Simulation summary

WMoO$_{6}$ in Amm2 by HSE06@PBE → theoretical widest gap near the Fermi level 1.821 eV, theoretical gap between filled and empty levels 1.821 eV
HfSn$_{3}$O$_{8}$ in Pmmm by PBE → theoretical widest gap near the Fermi level 1.341 eV, theoretical gap between filled and empty levels 1.341 eV
MgGa2O4 in I41/amd, In substituting for Ga, 1 in 8 by HSE06@PBE (remark: doubtful: differences from other cells or methods may come from unequal k-meshes, smearings or other settings) → theoretical widest gap near the Fermi level 4.224 eV, theoretical gap between filled and empty levels 4.224 eV
tritin tetranitride (Sn$_{3}$N$_{4}$) in P31c, gallium dopant on a tin site (GaSn) (site 1 of 2), 1/12 substitution by r2SCAN (remark: doubtful) → theoretical widest gap near the Fermi level 0.713 eV; vs measured: undoped Sn3N4 (γ, spinel, Fd-3m): band gap = 1.6 eV (direct, approximate)
1T-hafnium(IV) sulfide in P$\bar{3}$m1, nitrogen dopant on a sulfur site (NS), 1/18 substitution by PBE+D3(BJ) → theoretical widest gap near the Fermi level 0.980 eV, theoretical gap between filled and empty levels 0.000 eV; vs measured: undoped HfS2 (1T octahedral layered, P-3m1): band gap = 1.96 eV
InGa$_{3}$O$_{6}$ in Cm, phosphorus dopant on an oxygen site (PO) (site 6 of 6), 1/18 substitution by HSE06@PBE → theoretical widest gap near the Fermi level 1.849 eV, theoretical gap between filled and empty levels 1.849 eV, net spin moment of the cell 1 μB, largest spin moment on one atom 0.289 μB; vs measured: (In0.25Ga0.75)2O3 (alloy): band gap = 4.55 eV (film)
ilmenite-type magnesium metastannate in R$\bar{3}$, sodium dopant on a magnesium site (NaMg), 1/8 substitution by r2SCAN → theoretical widest gap near the Fermi level 3.345 eV, theoretical gap between filled and empty levels 0.000 eV; vs measured: MgSnO3 (phase not stated): optical gap = 3.38 eV (film, direct allowed, spray-deposited from 1:1 Mg:Sn solution, annealed at 500 C, Tauc plot)
8H-carborundum, phosphorus dopant on a silicon site (PSi) (site 3 of 4), with 12.5% phosphorus by LDA (remark: doubtful) → theoretical widest gap near the Fermi level 0.562 eV; vs measured: undoped SiC (8H, P63mc): band gap = 2.86 eV (indirect, exciton gap)
WMoS4, neutral W-on-Mo antisite in a sheet, 36-atom cell by HSE06 → theoretical widest gap near the Fermi level 2.273 eV, theoretical gap between filled and empty levels 2.273 eV
Na2S in Pnma, Cd substituting for Na (3-fold site), 1 in 16 by PBEsol (remark: doubtful: the moment doesn't fit the electron count, so bands are partly filled on this k-mesh) → theoretical widest gap near the Fermi level 1.185 eV, theoretical gap between filled and empty levels 0.000 eV
ZrTi$_{3}$O$_{8}$ in Pm by PBE+U → theoretical widest gap near the Fermi level 3.351 eV, theoretical gap between filled and empty levels 3.351 eV
LuScSi$_{2}$O$_{7}$ in C2, neutral oxygen vacancy defect (VO) (site 3 of 4), 33-atom supercell by HSE06+D3(BJ) → theoretical widest gap near the Fermi level 5.382 eV, theoretical gap between filled and empty levels 5.382 eV
TiSn$_{2}$S$_{6}$ in P$\bar{3}$m1 by HSE03 → theoretical widest gap near the Fermi level 0.929 eV, theoretical gap between filled and empty levels 0.929 eV
hafnium oxysulfide (HfOS) in P2$_{1}$3 by r2SCAN → theoretical widest gap near the Fermi level 3.298 eV, theoretical gap between filled and empty levels 3.298 eV
lithium hexafluorobismuthate (LiBiF$_{6}$) in R$\bar{3}$ by HSE06@PBE → theoretical widest gap near the Fermi level 5.748 eV, theoretical gap between filled and empty levels 4.794 eV
Cd$_{4}$Se$_{3}$S in P$\bar{4}$3m, neutral cadmium vacancy defect (VCd), 32-atom supercell by r2SCAN (remark: doubtful: the moment doesn't fit the electron count, so bands are partly filled on this k-mesh) → theoretical widest gap near the Fermi level 1.128 eV, theoretical gap between filled and empty levels 0.000 eV
Pb2FeTaO6 in Fm-3m, neutral Pb vacancy, 40-atom cell by HSE06 (remark: not the ground state; doubtful: the moment doesn't fit the electron count, so bands are partly filled on this k-mesh) → theoretical widest gap near the Fermi level 2.160 eV, theoretical gap between filled and empty levels 0.000 eV, net spin moment of the cell 18.5 μB, largest spin moment on one atom 4.099 μB
Mg$_{3}$H$_{4}$O$_{5}$ in P$\bar{3}$m1 by r²SCAN+D3(BJ) → theoretical widest gap near the Fermi level 4.906 eV, theoretical gap between filled and empty levels 4.906 eV
Cd$_{2}$SSe in Cm by HSE06@PBE → theoretical widest gap near the Fermi level 1.676 eV, theoretical gap between filled and empty levels 1.676 eV
TiSiC$_{2}$ in R3m, indium dopant on a silicon site (InSi), 1/7 substitution by HSE03 → theoretical widest gap near the Fermi level 1.744 eV, theoretical gap between filled and empty levels 0.000 eV, largest spin moment on one atom 0.091 μB
InBPSb in R3m, neutral indium vacancy defect (VIn), 28-atom supercell by PW91 (remark: doubtful) → theoretical widest gap near the Fermi level 0.461 eV
CuGaW$_{2}$O$_{8}$ in P2, nitrogen dopant on an oxygen site (NO) (site 3 of 4), with 12.5% nitrogen by r²SCAN+D3(BJ) → theoretical widest gap near the Fermi level 1.022 eV, theoretical gap between filled and empty levels 1.022 eV
Bi$_{4}$Sb$_{2}$STe$_{8}$ in P$\bar{1}$, magnesium dopant on a bismuth site (MgBi) (next to 2 S and 4 Te), 1/8 substitution by r²SCAN+rVV10 → theoretical widest gap near the Fermi level 0.668 eV, theoretical gap between filled and empty levels 0.000 eV
KNiPS$_{4}$ in P4$_{2}$/mnm, barium dopant on a potassium site (BaK), 1/4 substitution by HSEsol → theoretical widest gap near the Fermi level 1.429 eV, theoretical gap between filled and empty levels 0.000 eV, net spin moment of the cell 1 μB, largest spin moment on one atom 0.474 μB